Q: What does PBE give for KCrS2 in R-3m?
A: The largest atomic magnetic moment is 2.77 Bohr magnetons, the net magnetization is 0.42 T and the min(E_non-FM) − EFM is 0.0 meV per magnetic atom.
In the lab, it shows an ordered moment of 3.04 μB (for Cr, by neutron scattering).

Q: What does r²SCAN give for TlP6Cl in Cc?
A: The formation enthalpy is -0.26 eV per atom.

Task: estimate the vdW-DF-cx result for Bi2O2S in I4/mmm.
Answer: net magnetic moment μ 0.00 μ_B/atom

Task: estimate the r²SCAN result for Co2SnSe3S in Cm.
Answer: maximum altermagnetic splitting ΔE_max 0.14 eV, avg. altermagnetic splitting ΔE_avg 0.037 eV and energy of the lowest non-altermagnetic order relative to the lowest altermagnetic order 16.7 meV per magnetic atom